Simulation summary

BN (F$\bar{4}$3m), (110) surface, 5.1-Å-thick slab / HSE06@PBE / theoretical bandgap: 4.09 eV; vs measured: bulk BN (cubic, F-43m): band gap 6.4 eV
D1a MoNi$_4$, (001) surface, 7.0-Å-thick slab / DFT-LDA / theoretical bandgap: 0.00 eV; vs measured: bulk MoNi4 (I4/m): band gap 0 eV (metallic, no gap)
GeSnO$_4$ (P2$_1$/c), (001) surface, 5.1-Å-thick slab / HSE06@PBE / theoretical bandgap: 2.65 eV
In3AlSe4 (I-42m) / PW91 / theoretical bandgap: 0.19 eV
Ga$_2$TeSe (P6$_3$mc), ultrathin sheet, thickness of 2 layers / DFT-LDA / theoretical bandgap: 0.82 eV; vs measured: GaTe0.5Se0.5 (alloy, monoclinic, C2/m): band gap 1.8 eV (nanostructure, photoluminescence)
In$_2$SeS (P$\bar{3}$m1), ultrathin sheet, thickness of 2 layers / r2SCAN+D3(BJ) / theoretical bandgap: 1.59 eV
Li$_4$BrCl$_3$ (Pm$\bar{3}$m) / GGA-PBE / theoretical bandgap: 5.74 eV
orthorhombic SnSe (Pnma), ultrathin sheet, thickness of 2 layers / HSE06@PBE (remark: doubtful: the step to a band edge, which was taken from another method's bands, may not hold here) / theoretical bandgap: 1.23 eV; vs measured: SnSe (alpha phase monolayer, staggered black-phosphorus type, Pnma): band gap 2.12 eV (monolayer, film, 4.2 K, scanning tunneling spectroscopy)
Pd$_2$TeSe$_3$ (P2$_1$) / GGA-PBE / theoretical bandgap: 0.00 eV
WMoO$_6$ (Pm), ultrathin sheet, thickness of 2 layers / PBE0@PBE / theoretical bandgap: 2.91 eV
InAlN$_2$ (R3m), (11$\bar{2}$0) surface, 9.9-Å-thick slab / GGA-PBE / theoretical bandgap: 0.94 eV; vs measured: Al0.5In0.5N (alloy, wurtzite, P63mc): optical gap 2.56 eV (film, sputtered on sapphire, degenerate n-type 10^20-10^21 cm-3, Burstein-Moss shifted)
W$_2$Mo$_5$ (C2/m), (001) surface, 15.5-Å-thick slab / GGA-PBEsol / theoretical bandgap: 0.00 eV
GeSn$_3$Si$_2$N$_8$ (Pm) / HSE06@PBE / theoretical bandgap: 2.66 eV
PdSn (Pnma), (010) surface, 7.8 Å film / GGA-PBE / theoretical bandgap: 0.00 eV; vs measured: bulk PdSn (B31, Pnma): band gap 0 eV (a metal, no gap)
Ge$_2$Si (Pmn2$_1$), (100) surface, 4.0 Å layer with hydrogen surface passivation / HSE / theoretical bandgap: 2.88 eV
AlCl3 (C2/m, monoclinic) / PBE+rVV10L / theoretical bandgap: 5.15 eV
marcasite FeS$_2$, (010) surface, 8.1-Å-thick slab / HSE (remark: doubtful) / theoretical bandgap: 1.35 eV
LaN (Fm-3m) / HSE / theoretical bandgap: 0.52 eV
MnSe, slab cut parallel to the (001) plane, t ≈ 8 Å, outermost Mn atoms replaced with Zn / GGA-PBE / theoretical bandgap: 0.00 eV
antifluorite Rb$_2$S / optB88-vdW / theoretical bandgap: 1.86 eV
alpha-CsPbI$_3$ / HSE06@PBE / theoretical bandgap: 1.78 eV
HfSnS4 (Imma) / PBE0 / theoretical bandgap: 1.83 eV
In8Al3GaP12 (P1) / HSE06@PBE / theoretical bandgap: 1.92 eV
Ga$_2$InPAs$_2$ (I$\bar{4}$m2) / GGA-PBEsol / theoretical bandgap: 0.36 eV
RhNiAs (P4/nmm), (100) surface, 8.9-Å-thick slab / r²SCAN / theoretical bandgap: 0.00 eV
beta-Si$_3$N$_4$, (0001) surface, 4.4-Å-thick slab / HSE06@PBE / theoretical bandgap: 2.60 eV; vs measured: bulk Si3N4 (amorphous): band gap 5.0 eV (stoichiometric)
Ti$_3$Se$_4$ (P6$_3$/m), (0001) surface, 3.6-Å-thick slab / DFT-LDA / theoretical bandgap: 0.00 eV; vs measured: bulk Ti3Se4 (C2/m): band gap 0 eV (metallic, no gap)
GeBi$_2$Te$_4$ (R3m), ultrathin sheet, 1 layer thick / rVV10 / theoretical bandgap: 0.29 eV; vs measured: bulk GeBi2Te4 (R-3m): band gap 0.2 eV
Al$_2$BN$_3$ (Amm2) / rVV10 / theoretical bandgap: 2.45 eV
HfSSe (P3m1), ultrathin sheet, thickness of 3 layers / HSE / theoretical bandgap: 1.30 eV
Cu3NbSe2S2 (Cmm2) / GGA-PBEsol / theoretical bandgap: 1.41 eV
H$_4$MnO$_2$Br$_2$ (C2/m) / TPSS / theoretical bandgap: 2.19 eV